| compound | space group | system | method | remark | result | experiment |
|---|---|---|---|---|---|---|
| cubic ZrBaO3 | - | +1.5% (001) biaxial strain | PBE | - | density 5.910 g/cm³; mean distance to the nearest neighbour 2.302 Å; shortest distance from Ba to its first shell of neighbours 3.006 Å; longest distance from Ba to its first shell of neighbours 3.040 Å; strain normal to the (001) plane -0.779 % | unstrained ZrBaO3 (Pm-3m): density = 6.26 g/cm³ (pycnometry) |
| cubic InMgLi2 | Fm-3m, No. 225 | - | PBEsol | - | density 3.480 g/cm³; mean distance to the nearest neighbour 2.873 Å; lattice constant a 6.634 Å; mean distance from the In site to its 8 nearest neighbours 2.873 Å | - |
| tetragonal SnZnO2 | P4mm, No. 99 | - | rVV10 | - | density 5.160 g/cm³; mean distance to the nearest neighbour 2.091 Å; lattice constant a 3.920 Å; lattice constant c 4.526 Å; mean distance from the Zn site to its 4 nearest neighbours 2.035 Å | - |
| RbScPBr | R3m | - | PBE | - | density 3.495 g/cm³; mean distance to the nearest neighbour 2.890 Å; lattice constant a 4.059 Å; lattice constant c 24.10 Å; mean distance from the Rb site to its 6 nearest neighbours 3.426 Å | - |
| SnSi7 | P-43m | +1.5% uniaxial strain along [110] | r2SCAN | - | density 2.991 g/cm³; mean distance to the nearest neighbour 2.399 Å; shortest distance from Si to its first shell of neighbours 2.380 Å; longest distance from Si to its first shell of neighbours 2.539 Å | - |
| zincblende GaN | F-43m, No. 216 | - | PBEsol | - | density 6.117 g/cm³; mean distance to the nearest neighbour 1.947 Å; lattice constant a 4.497 Å; mean distance from the Ga site to its 4 nearest neighbours 1.947 Å | density = 6.095 g/cm³ (zincblende), a = 4.52 Å (cubic, 300 K) |
| monoclinic MoNb3S4Se4 | Pm, No. 6 | - | PBE+D3(BJ) | - | density 5.773 g/cm³; mean distance to the nearest neighbour 2.479 Å; lattice constant a 5.773 Å; lattice constant b 3.328 Å; lattice constant c 12.26 Å; β of the conventional cell 90.03 ° | - |
| SnZrTi2O8 | Pmm2 | - | PBEsol | - | density 5.721 g/cm³; mean distance to the nearest neighbour 1.971 Å; lattice constant a 3.452 Å; lattice constant b 3.489 Å; lattice constant c 10.45 Å; mean distance from the Sn site to its 4 nearest neighbours 2.010 Å | - |
| cubic Ti2LaKO6 | Fm-3m, No. 225 | - | PBEsol | - | density 5.253 g/cm³; mean distance to the nearest neighbour 2.101 Å | - |
| tetragonal SnZr2HfO8 | P-4m2, No. 115 | - | PBEsol | - | density 7.534 g/cm³; mean distance to the nearest neighbour 2.054 Å; lattice constant a 3.574 Å; lattice constant c 10.48 Å; mean distance from the Sn site to its 4 nearest neighbours 2.059 Å | - |
| orthorhombic WGe2O6 | C222, No. 21 | - | PBE | - | density 3.805 g/cm³; mean distance to the nearest neighbour 1.797 Å; lattice constant a 5.698 Å; lattice constant b 11.83 Å; lattice constant c 5.504 Å; mean distance from the W site to its 4 nearest neighbours 1.804 Å | - |
| trigonal InBN2 | P3m1, No. 156 | - | PBE | - | density 5.946 g/cm³; mean distance to the nearest neighbour 1.753 Å; lattice constant a 3.077 Å; lattice constant c 10.47 Å; mean distance from the In site to its 4 nearest neighbours 2.089 Å | - |
| hexagonal ordered ZnSe0.5Te0.5 | P-6m2, No. 187 | - | PBE | - | density 6.398 g/cm³; mean distance to the nearest neighbour 2.765 Å; lattice constant a 3.931 Å; lattice constant c 6.543 Å; mean distance from the Zn site to its 7 nearest neighbours 2.834 Å | - |
| tetragonal ZrHf2C3 | I4/mmm, No. 139 | - | PBEsol | - | density 10.80 g/cm³; mean distance to the nearest neighbour 2.304 Å; lattice constant a 3.274 Å; lattice constant c 13.89 Å; mean distance from the Zr site to its 6 nearest neighbours 2.319 Å | - |
| InP | P63/mmc | - | r2SCAN | - | density 5.744 g/cm³; mean distance to the nearest neighbour 2.763 Å; lattice constant a 3.858 Å; lattice constant c 6.540 Å; shortest distance from In to another atom 2.763 Å | InP (F-43m): density = 4.79 g/cm³ (300 K) |
| hexagonal SnSSe | P-6m2, No. 187 | - | PBE+D3(BJ) | - | density 5.561 g/cm³; mean distance to the nearest neighbour 2.725 Å; lattice constant a 3.721 Å; lattice constant c 11.45 Å; mean distance from the Sn site to its 6 nearest neighbours 2.725 Å | - |
| orthorhombic PbSi3C4 | Amm2, No. 38 | atomic ordering with Imm2 symmetry | PBEsol | - | density 5.836 g/cm³; mean distance to the nearest neighbour 1.927 Å; lattice constant a 3.233 Å; lattice constant b 6.505 Å; lattice constant c 9.185 Å | - |
| LiS | P63/mmc | - | PBEsol | - | density 2.048 g/cm³; mean distance to the nearest neighbour 2.355 Å; lattice constant a 3.938 Å; lattice constant c 9.421 Å; mean distance from the Li site to its 6 nearest neighbours 2.562 Å | - |
| hexagonal MoScC2 | P6_3/mmc, No. 194 | - | PBEsol | - | density 6.302 g/cm³; mean distance to the nearest neighbour 2.186 Å; lattice constant a 3.107 Å; lattice constant c 10.40 Å; mean distance from the Mo site to its 6 nearest neighbours 2.156 Å | - |
| rhombohedral NbVLi2O6 | R-3, No. 148 | - | PBE | - | density 4.176 g/cm³; mean distance to the nearest neighbour 1.919 Å; lattice constant a 5.075 Å; lattice constant c 13.57 Å; mean distance from the V site to its 6 nearest neighbours 1.885 Å | - |
| MgZnAl4O8 | F-43m | -1% uniaxial strain along [001] | PBE | - | density 3.975 g/cm³; mean distance to the nearest neighbour 1.930 Å; shortest distance from Mg to its first shell of neighbours 1.960 Å; longest distance from Mg to its first shell of neighbours 1.960 Å; mean transverse strain 0.356 % | - |
| cubic HgSe2 | Pa-3, No. 205 | - | PBE | - | density 7.358 g/cm³; mean distance to the nearest neighbour 2.553 Å; lattice constant a 6.866 Å; mean distance from the Hg site to its 6 nearest neighbours 2.914 Å | - |
| tetragonal CoScTe | P4_2/mmc, No. 131 | - | PBEsol | - | density 6.799 g/cm³; mean distance to the nearest neighbour 2.645 Å | - |
| CdO | F-43m | - | LDA | - | density 6.764 g/cm³; mean distance to the nearest neighbour 2.171 Å; lattice constant a 5.015 Å; mean distance from the Cd site to its 4 nearest neighbours 2.171 Å | CdO (rock-salt, Fm-3m): density = 8.15 g/cm³ |
| cubic SnTiSr2O6 | Fm-3m, No. 225 | +2% (001) biaxial strain | PBEsol | - | density 5.603 g/cm³; mean distance to the nearest neighbour 2.135 Å; shortest distance from Ti to its first shell of neighbours 1.916 Å; longest distance from Ti to its first shell of neighbours 1.983 Å; strain normal to the (001) plane -1.121 % | - |
| ZrGeO4 | P-4m2 | - | PBEsol | - | density 5.976 g/cm³; mean distance to the nearest neighbour 1.951 Å; lattice constant a 3.434 Å; lattice constant c 5.369 Å; mean distance from the Ge site to its 8 nearest neighbours 2.165 Å | - |
| rhombohedral Al10WNb | R-3, No. 148 | - | r2SCAN | - | density 4.877 g/cm³; mean distance to the nearest neighbour 2.712 Å; lattice constant a 4.946 Å; lattice constant c 26.35 Å; mean distance from the W site to its 12 nearest neighbours 2.785 Å | - |
| rhombohedral ordered PbSe0.5Te0.5 | R-3m, No. 166 | - | PBEsol | - | density 8.412 g/cm³; mean distance to the nearest neighbour 3.097 Å; lattice constant a 4.426 Å; lattice constant c 21.68 Å; mean distance from the Pb site to its 6 nearest neighbours 3.131 Å | - |
| rhombohedral GeBiSbSe4 | R3m, No. 160 | - | rVV10 | - | density 6.136 g/cm³; mean distance to the nearest neighbour 2.855 Å; lattice constant a 4.129 Å; lattice constant c 39.54 Å; mean distance from the Se site to its first shell of neighbours 2.981 Å | - |
| tetragonal Cd3Sn5O8 | P4mm, No. 99 | - | rev-vdW-DF2 | - | density 5.963 g/cm³; mean distance to the nearest neighbour 2.226 Å; lattice constant a 3.944 Å; lattice constant c 18.95 Å; mean distance from the Cd site to its 4 nearest neighbours 2.214 Å | - |
| tetragonal BeO | P4_2/mnm, No. 136 | - | PBEsol | - | density 2.901 g/cm³; mean distance to the nearest neighbour 1.618 Å; lattice constant a 4.614 Å; lattice constant c 2.690 Å; shortest distance from Be to another atom 1.618 Å | density = 2.69 g/cm³ (beta, tetragonal), a = 4.75, c = 2.47 Å (diffraction) |
| trigonal ordered GaSe0.75S0.25 | P3m1, No. 156 | - | PBE+D3(BJ) | doubtful | density 4.806 g/cm³; lattice constant c 15.73 Å | - |